Calculations on tetragonal LiO₆Si₂Y (space group P4/mmm) (at 4 GPa) with GGA-PBEsol yield a calculated smallest direct gap of 5.511 eV.
Calculations on tetragonal AgAuSn (space group I4mm) with MACE-MPA-0 (machine-learned potential) yield a lowest optical phonon at the zone centre (negative if imaginary) of 65.00 cm⁻¹.
Calculations on tetragonal BiCl₆Cs₂In (space group P4/mmm) with PW91 yield a calculated band gap of 0.00 eV.
With CHGNet 0.3.0 (machine-learned potential), we obtain for Sr2ZrTiO6 (space group Fm-3m) a volume of 13.5 Å³ per atom.
With PBE0@PBE, we obtain for rhombohedral MoSeTe (space group R3m) ([1-100], [0001] shear strain component = +4.5%) a calculated smallest direct gap of 2.564 eV.
With GGA-PBE, we obtain for LiBeSb (space group P63mc) a calculated smallest direct gap of 1.202 eV.
With GGA-PBE, we obtain for trigonal N₆Ta₃Ti₂W (space group P3) a density of states within about 0.4 eV of the Fermi level of 0.142 states/eV per atom.
With HSEsol, we obtain for a free-standing 2D crystal of AgF₂ a calculated band gap of 0.00 eV.
With DFT-LDA, we obtain for rhombohedral Bi₂Te₃ (space group R-3m) (-0.75% isotropic strain within the (0001) plane) a volume of 32.9 Å³ per atom. Measurements on unstrained Bi2Te3 (R-3m) find a volume of 33.95 Å³/atom (diffraction).
With HSEsol, we obtain for 2H-GeSi a calculated smallest direct gap of 1.048 eV.
Calculations on tetragonal Ba₂O₆TiZr (space group P4/mmm) (biaxially strained by -2.4% in the (100) plane, cell otherwise fixed) with GGA-PBEsol yield a calculated smallest direct gap of 2.368 eV.
Calculations on orthorhombic AlAsGa₄P₄ (space group Imm2) (+0.8% isotropic strain within the (001) plane) with GFN1-xTB (tight binding) yield an energy relative to the unstrained cell of 0.873 meV/atom and a mean in-plane stress, positive in tension of 0.774 GPa.
With GGA-PBE, we obtain for CaMnTe2 (space group C2/m) (remark: doubtful) an electron effective mass of 0.56 electron masses.
Calculations on tetragonal Mo₅Ti (space group P4/mmm) (uniaxial strain ε = +2% along [100]) with EAM (force field) yield an energy relative to the unstrained cell of 5.782 meV/atom and a uniaxial stress, positive in tension of 5.761 GPa.
Calculations on a free-standing 2D crystal of MoSSe₃Te₂W₂ (in-plane εxx = εyy = -0.75%) with SCAN yield a calculated smallest direct gap of 1.504 eV.
With HSE06+D3(BJ)-ATM, we obtain for trigonal HfSe₈Zr₃ (space group P-3m1) (-0.8% isotropic strain within the (0001) plane) (remark: doubtful: the step to a band edge, which was taken from another method's bands, may not hold here) a calculated band gap of 0.62 eV.
Calculations on tetragonal Li₂OSeZn (space group P4/mmm) (uniaxial strain ε = +2.4% along [100]) with MACE-MPA-0 (machine-learned potential) yield a volume of 13.4 Å³ per atom.
With optB88-vdW, we obtain for HfTiO4 (space group Pmn21) a hole mass (harmonic mean over directions) of 2.058 m_e.
Calculations on orthorhombic GeO₇Sc₂Ti (space group Cmc2₁) with rigid-ion Morse (force field) (remark: doubtful: it relaxed to a cell whose proportions differ from the given one's by over 8%) yield a lowest optical phonon at the zone centre (negative if imaginary) of -28.49 cm⁻¹.
Calculations on tetragonal CrO₆W (space group P4/mmm) (at 3 GPa) with GGA-PBEsol yield a volume of 12.6 Å³ per atom.
Calculations on monoclinic HfO₈Zr₃ (space group C2/m) (uniaxial strain ε = -4.5% along [010]) with GGA-PBEsol yield a lattice constant a of 9.834 Å, a lattice constant b of 6.173 Å, a lattice constant c of 4.917 Å, a density of 6.455 g/cm³, a mean distance to the nearest neighbour of 2.061 Å and a shortest distance from O to its first shell of neighbours of 2.051 Å.
Calculations on AuHO (space group Aem2) (-2.4% biaxial strain in the (100) plane) with PBE+D3(BJ) (remark: doubtful) yield a lattice constant a of 4.183 Å, a lattice constant b of 6.352 Å and a strain normal to the (100) plane of 2.111 %.
Calculations on rock-salt YN (space group Fm-3m) with DFT-LDA (remark: doubtful: the gap is so narrow that the bands may be crossed or inverted) yield a calculated band gap of 0.06 eV. Measurements on it find a band gap of 1.5 eV.
With GFN1-xTB (tight binding), we obtain for In3Ga3Al2N8 (space group Cm) a volume of 14.4 Å³ per atom.
With GGA-PBEsol, we obtain for w-BN (space group P63mc) (+2% biaxial strain in the (11-20) plane) a lattice constant a of 2.578 Å, a lattice constant c of 4.289 Å, a density of 3.378 g/cm³, a mean distance to the nearest neighbour of 1.568 Å, a shortest distance from B to its first shell of neighbours of 1.568 Å and a longest distance from B to its first shell of neighbours of 1.608 Å. In experiments on unstrained BN (w-BN (wurtzite), P63mc), the density is 3.454 g/cm³. In experiments on unstrained BN (w-BN, P63mc), a = 2.55, c = 4.213 Å (298 K, X-ray structural analysis).
With MACE-MPA-0 (machine-learned potential), we obtain for cubic Ta₇W (space group Im-3m) a lowest optical phonon at the zone centre (negative if imaginary) of 89.31 cm⁻¹.
Calculations on monoclinic MgO₄Sn₃ (space group Cm) with SevenNet-l3i5+D3(BJ) (machine-learned potential) (remark: doubtful: it relaxed to a cell whose proportions differ from the given one's by over 8%) yield a volume of 15.5 Å³ per atom.
With MACE-MPA-0 (machine-learned potential), we obtain for hexagonal C₅VW₄ (space group P-6m2) an elastic constant C44 of 206.7 GPa.
With r2SCAN+rVV10, we obtain for trigonal C₂GeSn₃ (space group P3m1) (at 4 GPa) a change in volume of -6.356 %.
Calculations on In2NiSn (space group P4/mmm) with WC yield a density of states within about 0.2 eV of the Fermi level of 0.498 states/eV per atom and a mean Fermi velocity of 7.310 10⁵ m/s.
Calculations on Ge2ZrNbO6 (space group P4/mmm) with DFT-LDA yield a calculated band gap of 0.00 eV.
Calculations on monoclinic Ge₄Si₆W₅ (space group Cm) with GGA-PBEsol yield a volume of 14.0 Å³ per atom.